First-principles data

compound & space group & case & method & remark & calculated Eg [eV] & measured \\
\hline
rock-salt MgSe & Fm-3m & - & GW (G0W0@PBE) & - & 2.84 & MgSe (zinc blende, F-43m): band gap 4.05 eV (300 K) \\
PtNiRu2 & C2/m & - & WC & - & 0.00 & - \\
Ga2TeSe & P-6m2 & - & PBE0@PBE & - & 1.35 & GaTe0.5Se0.5 (alloy, monoclinic, C2/m): band gap 1.8 eV (nanostructure, photoluminescence) \\
β-Si3N4 & P63/m & - & HSE06@PBE & - & 5.78 & Si3N4 (amorphous): band gap 5.0 eV (stoichiometric) \\
SnCdSe2 & P4/mmm & uniaxially strained by +2.4% along [001] & GGA-PBEsol & - & 0.00 & - \\
Ti2SiGe3 & C222 & (001) plane strained biaxially by +2% & GGA-PBE & - & 0.00 & - \\
Sc2Ge2Te5 & P-3m1 & at a pressure of 6 GPa & GW (G0W0@PBE) & - & 0.58 & - \\
elpasolite Cs2LiLaCl6 & Fm-3m & on the lattice of Cs2LiYCl6 & vdW-DF-C09 & - & 4.82 & - \\
MgZnO2 & P3m1 & (0001) plane strained biaxially by -1.5% & GW (G0W0@PBE) & - & 3.44 & Mg0.5Zn0.5O (alloy): band gap 4.5 eV (film) \\
ScAlO3 perovskite & Pnma & (001) plane strained biaxially by -2.4% & BLYP & - & 4.58 & - \\
LaSbTe & P4/nmm & (110) plane strained biaxially by -0.8% & GGA-PBE & - & 0.00 & - \\
Y2Sc2InN5 & I4mm & -1% biaxial strain in the (001) plane & GGA-PBE & - & 0.34 & - \\
Hg3Zn3SeTe5 & P3m1 & - & r²SCAN & doubtful: the gap is so narrow that the bands may be crossed or inverted & 0.14 & - \\
InGaN2 & Pmn21 & (001) plane strained biaxially by +1% & PBE0@PBE & - & 1.91 & In0.5Ga0.5N (alloy, wurtzite, P63mc): band gap 1.75 eV (film, 295 K, optical absorption) \\
SiSe2 & C2 & (001) plane strained biaxially by +2% & HSE06@PBE & - & 2.21 & unstrained SiSe2 (phase not stated): band gap 2.4 eV \\
Ti2SSe2Te & - & sheet & GGA-PBE & - & 0.00 & - \\
CrGaS2I2 & - & isolated sheet & HSE & - & 1.59 & - \\
GeScSbS4 & I-4m2 & - & GGA-PBE & - & 0.26 & - \\
SnSe & - & isolated sheet, same cell size and shape as GeSe & HSE03 & - & 1.28 & - \\
Sn2PbSiO8 & I-4m2 & - & HSE06@PBE & - & 1.78 & - \\
LuScSi2O7 & C2 & - & HSE & - & 6.66 & - \\
Ba2MnCrO6 & P4/mmm & - & AM05+U & not the ground state & 0.00 & - \\
CuAlAsCl & R3m & (0001) plane strained biaxially by -2.4% & HSE03 & - & 1.87 & - \\
K3BaSe2Cl & P4/mmm & - & SCAN & - & 1.28 & - \\